Calculated properties

Q: What does r2SCAN give for BaCaPb (space group P-62m)?
A: The volume is 39.1 Å³/atom.

Task: estimate the PBE result for Ti₂WOs₃Si₃ (space group Ima2).
Answer: volume 14.5 Å³/atom

Q: What does PBE give for antifluorite dimagnesium plumbide?
A: The volume is 27.6 Å³/atom.
As measured, Mg2Pb (Fm-3m) has a volume of 26.38 Å³/atom (293 K, diffraction).

Task: estimate the r2SCAN result for rhombohedral Ba₂BiTaO₆.
Answer: volume 15.8 Å³/atom

Q: What does PBE give for BaHo2NiO5 (space group Immm)?
A: The volume is 13.7 Å³/atom.
In the lab, BaHo2NiO5 (Immm) shows a volume of 13.48 Å³/atom (diffraction).

Q: What does r2SCAN+rVV10 give for UCuPO (space group P4/nmm)?
A: The volume is 14.7 Å³/atom.
When it is measured, the volume is 14.70 Å³/atom (153 K, diffraction).

Task: estimate the r2SCAN+U result for Mg₂Fe₂O₅ (space group Cmcm).
Answer: volume 9.8 Å³/atom

Task: estimate the PBE result for LiTaCoGa (space group F4̄3m).
Answer: volume 13.9 Å³/atom